ordered Ga₀.₅Al₀.₅As (P3m1) / DFT-PBEsol / calculated band gap: 0.71 eV
Ga₂PBr, atomically thin sheet / rSCAN / calculated band gap: 0.00 eV
ordered LiTa₀.₅Nb₀.₅O₃ (R3̄), under uniaxial strain of +0.8% in the [0001] direction / optB88-vdW (remark: doubtful: the k-points may have missed a band edge, or a crossing of bands) / calculated band gap: 2.97 eV
MgZnO2 (I-42d) / DFT (LDA) / calculated band gap: 1.97 eV; vs measured: MgZnO2 (alloy, P63mc): band gap = 4.5 eV (film)